DFT results

[r2SCAN meta-GGA] Rh4AlSi3 (R3): ħω_max = 50 meV
[r²SCAN with spin–orbit coupling] Cu2CdSnTe4 (I-42m), electrons (remark: The undoped crystal's own electrons and holes change the coefficient by 10 μV/K or more up to 10¹⁹ per cm³ at 300 K, up to 10¹⁹ at 600 K and up to 10²⁰ at 900 K, and the second set's often at heavier doping and lower temperature too. Those values hang on the gap, and on giving electrons and holes the same relaxation time. r2SCAN usually makes a gap too narrow. HSE06 gives these bands a gap of 0.51 eV): thermopower at 300 K for a doping level of 1e+18 cm⁻³ = -114 μV K⁻¹, thermopower at 300 K for a doping level of 1e+19 cm⁻³ = -155 μV K⁻¹, thermopower at 300 K for a doping level of 1e+20 cm⁻³ = -56 μV K⁻¹
[r2SCAN meta-GGA] hexagonal Ca5Ir3O12 (P-62m), T/K = 300: median mean free path of heat carriers = 28 nm, κ-weighted median phonon speed = 3.1 km s⁻¹, thermal-conductivity-weighted median phonon lifetime = 8.8 ps
[r2SCAN meta-GGA] tetragonal RbLiZn2O3 (P42/mnm): average volume per atom = 13.0 Å3/atom [experiment: volume = 13.08 Å³/atom (diffraction)]